First-principles data

Crystal; Space group; observed; Theory; Remark; Result
AgCuAl2S4; I-42m, No. 121; -; r2SCAN+rVV10; -; "lattice thermal conductivity κa at 300 K from r2SCAN BTE calculations 4.20 W m⁻¹ K⁻¹; phonon thermal conductivity along b at 300 K from r²SCAN Boltzmann transport calculations 4.20 W m⁻¹ K⁻¹; c-axis phonon thermal conductivity κph at T = 300 K (Boltzmann transport equation, r²SCAN meta-GGA) 1.83 W m⁻¹ K⁻¹; phonon MFP at 50% of cumulative κL at 300 K from the Boltzmann transport equation with r2SCAN 15.7 nm; directionally averaged lattice thermal conductivity κl at 300 K for a monoisotopic composition (Peierls–Boltzmann equation, r2SCAN) 3.42 W m⁻¹ K⁻¹; proportion of heat-carrying phonon scattering due to four-phonon interactions in an r2SCAN BTE calculation at 300 K 18.2 %"
Zn2Sn2AsP3; C2; ZnSnP1.5As0.5 (alloy, I-42d): thermal conductivity = 2.2 W/(m K) (300 K, flash thermal diffusivity); DFT-r2SCAN; -; "lattice thermal conductivity κa at 300 K from r2SCAN BTE calculations 26.87 W m⁻¹ K⁻¹; phonon thermal conductivity along b at 300 K from r²SCAN Boltzmann transport calculations 25.01 W m⁻¹ K⁻¹; c-axis phonon thermal conductivity κph at T = 300 K (Boltzmann transport equation, r²SCAN meta-GGA) 26.13 W m⁻¹ K⁻¹; phonon MFP at 50% of cumulative κL at 300 K from the Boltzmann transport equation with r2SCAN 525.0 nm; directionally averaged lattice thermal conductivity κl at 300 K for a monoisotopic composition (Peierls–Boltzmann equation, r2SCAN) 27.81 W m⁻¹ K⁻¹; proportion of heat-carrying phonon scattering due to four-phonon interactions in an r2SCAN BTE calculation at 300 K 9.9 %"
Ga2SiTe; I-42d, No. 122; -; r2SCAN+rVV10; -; "lattice thermal conductivity κa at 300 K from r2SCAN BTE calculations 12.75 W m⁻¹ K⁻¹; phonon thermal conductivity along b at 300 K from r²SCAN Boltzmann transport calculations 12.75 W m⁻¹ K⁻¹; c-axis phonon thermal conductivity κph at T = 300 K (Boltzmann transport equation, r²SCAN meta-GGA) 11.13 W m⁻¹ K⁻¹; phonon MFP at 50% of cumulative κL at 300 K from the Boltzmann transport equation with r2SCAN 164.6 nm; directionally averaged lattice thermal conductivity κl at 300 K for a monoisotopic composition (Peierls–Boltzmann equation, r2SCAN) 12.60 W m⁻¹ K⁻¹; proportion of heat-carrying phonon scattering due to four-phonon interactions in an r2SCAN BTE calculation at 300 K 10.0 %"
AgCu2AsS4; I-42m, No. 121; -; DFT-r2SCAN; -; "lattice thermal conductivity κa at 300 K from r2SCAN BTE calculations 1.34 W m⁻¹ K⁻¹; phonon thermal conductivity along b at 300 K from r²SCAN Boltzmann transport calculations 1.34 W m⁻¹ K⁻¹; c-axis phonon thermal conductivity κph at T = 300 K (Boltzmann transport equation, r²SCAN meta-GGA) 1.06 W m⁻¹ K⁻¹; phonon MFP at 50% of cumulative κL at 300 K from the Boltzmann transport equation with r2SCAN 18.0 nm; directionally averaged lattice thermal conductivity κl at 300 K for a monoisotopic composition (Peierls–Boltzmann equation, r2SCAN) 1.25 W m⁻¹ K⁻¹; proportion of heat-carrying phonon scattering due to four-phonon interactions in an r2SCAN BTE calculation at 300 K 26.3 %"
NaGd4S5; Immm; -; DFT-r2SCAN; "without scattering by electrons or spins; metallic, and in good metals electrons carry most of the heat; the lattice part leaves out scattering by electrons, so may be too high"; "lattice thermal conductivity κa at 300 K from r2SCAN BTE calculations 17.67 W m⁻¹ K⁻¹; phonon thermal conductivity along b at 300 K from r²SCAN Boltzmann transport calculations 21.44 W m⁻¹ K⁻¹; c-axis phonon thermal conductivity κph at T = 300 K (Boltzmann transport equation, r²SCAN meta-GGA) 8.73 W m⁻¹ K⁻¹; directionally averaged lattice thermal conductivity κl at 300 K for a monoisotopic composition (Peierls–Boltzmann equation, r2SCAN) 16.62 W m⁻¹ K⁻¹; r2SCAN-BTE phonon thermal conductivity at 300 K, maximised over all directions 21.44 W m⁻¹ K⁻¹"
B1 CaPo; -; -; DFT-r2SCAN; -; "lattice thermal conductivity κa at 300 K from r2SCAN BTE calculations 8.05 W m⁻¹ K⁻¹; phonon thermal conductivity along b at 300 K from r²SCAN Boltzmann transport calculations 8.05 W m⁻¹ K⁻¹; c-axis phonon thermal conductivity κph at T = 300 K (Boltzmann transport equation, r²SCAN meta-GGA) 8.05 W m⁻¹ K⁻¹; phonon MFP at 50% of cumulative κL at 300 K from the Boltzmann transport equation with r2SCAN 72.0 nm; directionally averaged lattice thermal conductivity κl at 300 K for a monoisotopic composition (Peierls–Boltzmann equation, r2SCAN) 8.06 W m⁻¹ K⁻¹; proportion of heat-carrying phonon scattering due to four-phonon interactions in an r2SCAN BTE calculation at 300 K 19.8 %"
Ho5Pt2Te2; Cmce, No. 64; -; DFT-r2SCAN; "without scattering by electrons; metallic, and in good metals electrons carry most of the heat; the lattice part leaves out scattering by electrons, so may be too high"; "lattice thermal conductivity κa at 300 K from r2SCAN BTE calculations 0.98 W m⁻¹ K⁻¹; phonon thermal conductivity along b at 300 K from r²SCAN Boltzmann transport calculations 1.07 W m⁻¹ K⁻¹; c-axis phonon thermal conductivity κph at T = 300 K (Boltzmann transport equation, r²SCAN meta-GGA) 1.13 W m⁻¹ K⁻¹; directionally averaged lattice thermal conductivity κl at 300 K for a monoisotopic composition (Peierls–Boltzmann equation, r2SCAN) 1.06 W m⁻¹ K⁻¹; r2SCAN-BTE phonon thermal conductivity at 300 K, maximised over all directions 1.13 W m⁻¹ K⁻¹"
CaCu2S2; P-3m1; -; r2SCAN+rVV10; -; "lattice thermal conductivity κa at 300 K from r2SCAN BTE calculations 1.90 W m⁻¹ K⁻¹; phonon thermal conductivity along b at 300 K from r²SCAN Boltzmann transport calculations 1.90 W m⁻¹ K⁻¹; c-axis phonon thermal conductivity κph at T = 300 K (Boltzmann transport equation, r²SCAN meta-GGA) 1.44 W m⁻¹ K⁻¹; phonon MFP at 50% of cumulative κL at 300 K from the Boltzmann transport equation with r2SCAN 24.1 nm; directionally averaged lattice thermal conductivity κl at 300 K for a monoisotopic composition (Peierls–Boltzmann equation, r2SCAN) 1.75 W m⁻¹ K⁻¹; proportion of heat-carrying phonon scattering due to four-phonon interactions in an r2SCAN BTE calculation at 300 K 29.2 %"